1. Cu2 Mg1 O3 [Pmmn, no. 59]: r2SCAN+U spin-spiral stabilization energy relative to the most stable collinear configuration 0.0 meV per magnetic atom, twist rate of the spin spiral 0 ° per nm, angular deviation δθ from collinearity for the nearest twisted spin pair in the magnetic spiral 0.00 degrees, relative reduction in the energy cost of a spin twist due to competing magnetic couplings 0.00 %
2. α-Sr2VO4: r2SCAN+U atomic volume 13 Å3/atom [expt.: volume 13.22 Å³/atom (diffraction)]
3. Cu3RuO5 [P2/m]: r2SCAN (remark: the magnetic order is undecided) net spin moment 0.0 μ_B/atom
4. Ba3 Fe1 N5 W1 [P-1, no. 2]: r2SCAN atomic volume 18 Å3/atom
5. Ge2 Mn1 O6 [P4_2/mnm, no. 136]: r2SCAN shear modulus of elasticity 144 GPa, elastic modulus (E) 364 GPa
6. La4 O5 [P-3m1, no. 164]: r2SCAN largest local moment 0.22 Bohr magnetons, magnetization 0.01 T, magnitude of the spin polarization at the Fermi level 24 %, FM stabilisation energy against the most favourable competing order 51 meV per magnetic atom
7. Ba1 O5 Sb2 Zn1 [P2_1/c, no. 14]: r2SCAN atomic volume 20 Å3/atom
8. La1 S4 V1 [P2_1/m, no. 11]: r2SCAN+rVV10 atomic volume 20 Å3/atom
9. Mg2MnRuN4 [P21/m]: r2SCAN formation energy per atom -0.6 eV atom⁻¹
10. Hg1 Na2 Sn1 [Cmcm, no. 63]: r2SCAN atomic volume 28 Å3/atom
11. As2 Au5 Ti2 [P2_1/m, no. 11]: r2SCAN+rVV10 atomic volume 18 Å3/atom
12. C1 Ga2 [P-1, no. 2]: r2SCAN calculated density 5.25 g/cm3, formation energy ΔEcp relative to the most competing phases 33 meV atom⁻¹, cohesive energy (E_coh) 4.40 eV atom⁻¹, density of states at the Fermi level 0.13 per eV per atom
13. Cl9 Cu2 Rb3 [R-3c, no. 167]: r2SCAN atomic volume 27 Å3/atom
14. Mg1 N5 Sr1 Y1 Zr2 [P3m1, no. 156]: HSE06 theoretical minimum direct energy gap 1.94 eV
15. Co2Zr2TaN5 [Pc]: r2SCAN calculated density 8.14 g/cm3, cohesive energy (E_coh) 6.26 eV atom⁻¹
16. Cd1 Fe2 O1 Te3 [Pmc2_1, no. 26]: r2SCAN calculated density 4.76 g/cm3, formation energy ΔEcp relative to the most competing phases 201 meV atom⁻¹, cohesive energy (E_coh) 3.28 eV atom⁻¹
17. Au2 In1 Se5 Y1 [P2_1/m, no. 11]: r2SCAN+rVV10 calculated density 6.70 g/cm3, formation energy ΔEcp relative to the most competing phases 173 meV atom⁻¹, cohesive energy (E_coh) 3.79 eV atom⁻¹
18. Ba2Al2Te5 [R-3m]: r2SCAN net spin moment 0.0 μ_B/atom
19. Co4 Hf1 Si2 Zr1 [P3m1, no. 156]: r2SCAN formation energy per atom -0.6 eV atom⁻¹
20. O5 Ta1 V1 [P4/n, no. 85]: derived from r2SCAN and from the RPA on formation and cohesion (on r2SCAN's orbitals) RPA–DFT formation energy discrepancy 0.18 eV atom⁻¹
21. Ag5 Hg1 Ti1 [P2_1/m, no. 11]: r2SCAN net spin moment 0.0 μ_B/atom
22. Br6 Po1 Ru1 [P2/c, no. 13]: r2SCAN+rVV10 atomic volume 31 Å3/atom
23. Cu1 Mn4 [I4/mmm, no. 139]: r2SCAN theoretical E_gap 0.0 eV
24. Ga2 Sc3 [Immm, no. 71]: r2SCAN incompressibility 75 GPa
25. MnTcO3 [R-3], (0001) surface: r2SCAN+U ionization potential (IP) 4.3 eV
26. B2 Bi1 Hf2 [P-6m2, no. 187]: r2SCAN shear modulus of elasticity 68 GPa, elastic modulus (E) 177 GPa
27. Nb1 O4 W1 [P2_1, no. 4]: r2SCAN calculated density 8.24 g/cm3, formation energy ΔEcp relative to the most competing phases 53 meV atom⁻¹, cohesive energy (E_coh) 6.72 eV atom⁻¹
28. PtSn3O5 [C2/c]: r2SCAN+rVV10 net spin moment 0.0 μ_B/atom
29. Au4MoO4 [Pca21]: r2SCAN calculated density 11.84 g/cm3, formation energy ΔEcp relative to the most competing phases 37 meV atom⁻¹, cohesive energy (E_coh) 4.32 eV atom⁻¹, density of states at the Fermi level 0.22 per eV per atom
30. O18 S6 [P-1, no. 2]: G0W0@r2SCAN theoretical lowest direct G₀W₀ quasiparticle gap including SOC 9.54 eV, theoretical direct QP gap minus fundamental QP gap (G_0W_0, SOC included) 0.03 eV
31. Nb1 Se3 Si1 [R-3, no. 148]: r2SCAN+rVV10 net spin moment 0.0 μ_B/atom
32. ordered Ge0.75Si0.25 [P-4m2, no. 115]: r2SCAN calculated density 4.63 g/cm3, formation energy ΔEcp relative to the most competing phases 8 meV atom⁻¹, cohesive energy (E_coh) 4.07 eV atom⁻¹